crystal  symmetry  case  theory  volume [Å³/atom]  experiment
Hf3Ga5  #47  -  PET-MAD-S 1.6 (machine-learned potential)  17.5  -
Si2GeSn  #8  -1% uniaxial strain along [010]  PET-OMAD-S (machine-learned potential)  24.7  -
In4AlP5  Imm2  -  DFT (r2SCAN)  24.6  -
BaPbSO6  #149  -  HISS+SOC  14.2  -
tetragonal perovskite SrRuO3  #140  -0.5% biaxial strain in the (110) plane  PET-OMat-S (machine-learned potential)  12.3  unstrained SrRuO3 (Pnma): volume 12.08 Å³/atom (diffraction)
MgBeSn2As4  #82  -  DFT (PBEsol)  24.5  -
La2YCd3  #164  -  DFT (r2SCAN)  29.1  -
LaAuSO2  #4  -2.4% biaxial strain in the (001) plane  hybrid DFT (HSE06)  19.8  -
TlIn3H4O4  #1  -  MACE-MPA-0+D3(BJ) (machine-learned potential)  16.7  -
Sr2Sb2O2S3  C2/m  +1.2% biaxial strain in the (001) plane  r²SCAN+rVV10  21.9  -
SnTe2  #58  -  optPBE-vdW  37.7  -
Cd6HgSe3Te4  #160  -  DFT (PBEsol)  31.6  -
CaIr2As2  #139  -  AM05  18.7  -
CdSbBr  #11  -  optB88-vdW  32.4  -
ScAgS2  #156  -  SevenNet-0 (machine-learned potential)  21.1  -
Ba2SrPbTeS3  #6  -  vdW-DF-cx  31.8  -
SnSe2  #43  -  DFT (r2SCAN)  35.9  SnSe2 (P-3m1): volume 25.74 Å³/atom (diffraction)
Hf2AlN  #71  -  DFT (r2SCAN)  15.7  -
HfSnO4  #119  -  vdW-DF3-opt2  14.1  -
Zn6SeS5  #157  -  DFT (r2SCAN)  20.1  -
Ba2MgTeO6  Fm-3m  -  DFT (PBEsol)  13.3  -
NaLiCuPS4  #82  +1.6% biaxial strain in the (001) plane  r²SCAN+D3(BJ)  19.1  -
AgGaSe2  #156  -  MS2  25.3  AgGaSe2 (I-42d): volume 24.42 Å³/atom (diffraction)
vacancy-ordered double perovskite Cs2HfBr6  -  -  DFT (r2SCAN)  36.7  -